{"compound": "MgCdZn₃Se₅", "space_group": "No. 160", "method": "RPBE", "directional harmonic mean hole mass ⟨1/mh*⟩⁻¹ [m0]": 0.407}
{"compound": "Sn₂SiGeO₈", "space_group": "No. 65", "method": "DFT (PBEsol)", "average volume per atom [Å3/atom]": 10.3}
{"compound": "MgCdZn₂Te₄", "space_group": "No. 6", "method": "RPBE+D3", "formation energy [eV atom⁻¹]": -0.49}
{"compound": "CaPb3I8", "system": "sheet, +3% biaxial strain in its plane", "method": "HSE06@PBE", "computed minimum direct band gap [eV]": 3.746}
{"compound": "CsLuSn2O6", "space_group": "Amm2", "system": "at 1.5 GPa", "method": "DFT (PBEsol)", "average volume per atom [Å3/atom]": 13.5}
{"compound": "HgZnSeTe", "space_group": "No. 25", "method": "PBE+D3(BJ)", "softest optical mode frequency at q = 0 (negative if unstable) [cm^-1]": -55.53}
{"compound": "RuCo₃Si₈", "space_group": "No. 12", "system": "at 3 GPa", "method": "AM05", "density of electronic states g(E) within roughly 0.4 eV on either side of the Fermi level [states/eV per atom]": 0.395}
{"compound": "M'-type YTaO₄", "method": "GLLB-SC", "computed electronic band gap [eV]": 6.71, "observed": "band gap = 5.1 eV (powder, absorption edge and luminescence excitation)"}
{"compound": "purple plague (AuAl₂)", "system": "at the lattice parameters of AuGa₂", "method": "DFT (PBEsol)", "bulk modulus [GPa]": 94}
{"compound": "ScGa₂AlN₄", "space_group": "No. 111", "method": "r2SCAN meta-GGA", "softest optical mode frequency at q = 0 (negative if unstable) [cm^-1]": 190.2, "average electronic part of the relative permittivity": 5.521, "orientationally averaged refractive index in the long-wavelength limit": 2.350, "extraordinary minus ordinary refractive index": -0.023}
{"compound": "Ag₂TaNbO₆", "space_group": "No. 225", "method": "DFT (PBEsol)", "directional harmonic mean hole mass ⟨1/mh*⟩⁻¹ [m0]": 1.583}
{"compound": "Ga₃PAs₂", "space_group": "No. 44", "system": "-1.5% uniaxial strain parallel to [001]", "method": "HSE06@PBE", "computed electronic band gap [eV]": 1.34}
{"compound": "LiZnN", "space_group": "No. 216", "system": "-0.8% isotropic strain within the (110) plane", "method": "HSE06@PBE", "computed electronic band gap [eV]": 1.97, "observed": "unstrained LiZnN (F-43m): band gap = 1.98 eV (photoacoustic spectroscopy)"}
{"compound": "AgAuTe", "space_group": "No. 63", "system": "-4.5% uniaxial strain parallel to [001]", "method": "DFT (PBEsol)", "average volume per atom [Å3/atom]": 23.7}
{"compound": "HfZr3O8", "space_group": "P-42m", "system": "+2% biaxial strain in the (001) plane", "method": "DFT (PBEsol)", "softest optical mode frequency at q = 0 (negative if unstable) [cm^-1]": 50.07, "average electronic part of the relative permittivity": 5.521, "orientationally averaged refractive index in the long-wavelength limit": 2.350, "extraordinary minus ordinary refractive index": -0.164}
{"compound": "ZrSi", "space_group": "No. 194", "system": "-0.8% isotropic strain within the (0001) plane", "method": "PET-OMat-S (machine-learned potential)", "average volume per atom [Å3/atom]": 20.6, "observed": "unstrained ZrSi (Cmcm): volume = 17.49 Å³/atom (diffraction)"}
{"compound": "Ta₂Nb₅P₇", "space_group": "No. 12", "method": "MACE-MPA-0 (machine-learned potential)", "average volume per atom [Å3/atom]": 15.9}
{"compound": "ZnNiPCl", "space_group": "No. 119", "method": "r2SCAN meta-GGA", "computed electronic band gap [eV]": 0.00}
{"compound": "chalcopyrite AgGaSe₂", "method": "DFT (PBE)", "remark": "doubtful: the gap is so narrow that the bands may be inverted", "directional harmonic mean hole mass ⟨1/mh*⟩⁻¹ [m0]": 0.086}
{"compound": "ZrPb₃S₈", "system": "atomically thin sheet", "method": "DFT (PBE)", "ionization potential (IP) [eV]": 6.61}
{"compound": "MgCd₃Te₄", "space_group": "No. 156", "system": "[112̄0] axis strained by +3%, remaining dimensions unchanged", "method": "DFT (PBE)", "total energy per atom referenced to zero strain [meV/atom]": 4.815, "stress along the uniaxial loading direction (positive for tension) [GPa]": 1.527}
{"compound": "HfO₂", "space_group": "No. 137", "method": "r2SCAN meta-GGA", "remark": "doubtful: it includes the strain energy of another functional's geometry", "energy relative to the P21/c phase [meV/atom]": 47.83}
{"compound": "TaMoS₂Se₂", "space_group": "No. 187", "method": "PBE+D3(BJ)", "average volume per atom [Å3/atom]": 19.3}
{"compound": "CaFe10Si2", "space_group": "P4/nmm", "method": "DFT (PBE)", "formation energy [eV atom⁻¹]": -0.15}
{"compound": "GeC", "system": "atomically thin sheet, uniaxially strained by +0.8% along a shortest lattice vector", "method": "PET-MAD-S 1.6 (machine-learned potential)", "total energy per atom referenced to zero strain [meV/atom]": 1.393, "uniaxial stress (tension positive) [N/m]": 1.192}
{"compound": "α-quartz GeO2", "space_group": "P3221", "system": "+1.5% uniaxial strain along [1-100]", "method": "DFT (PBE)", "remark": "doubtful", "directional harmonic mean hole mass ⟨1/mh*⟩⁻¹ [m0]": 4.675}
{"compound": "CaPd₂Si₂", "space_group": "No. 139", "method": "DFT (PBE)", "ρλ figure of merit for c-axis transport [10⁻¹⁶ Ω m²]": 11.71}
{"compound": "Ga4TeSe3", "space_group": "P3m1", "system": "-1.5% uniaxial strain along [1-100]", "method": "PET-OMAD-S+D3(BJ) (machine-learned potential)", "average volume per atom [Å3/atom]": 23.9}
{"compound": "HfTi₃Se₈", "space_group": "No. 8", "method": "DFT (PBEsol)", "mean Se-site bond distance (CN = 3) [Å]": 2.555}
{"compound": "CsNSe", "space_group": "No. 38", "method": "DFT-LDA", "softest optical mode frequency at q = 0 (negative if unstable) [cm^-1]": 68.75}
{"compound": "HfTa₂NbC₄", "space_group": "No. 160", "method": "DFT (PBEsol)", "formation energy [eV atom⁻¹]": -0.77}
{"compound": "wurtzite CdS", "space_group": "No. 186", "system": "-1% isotropic strain within the (0001) plane", "method": "DFT (PBEsol)", "average volume per atom [Å3/atom]": 24.6, "observed": "unstrained CdS (P63mc): volume = 25.12 Å³/atom (diffraction)"}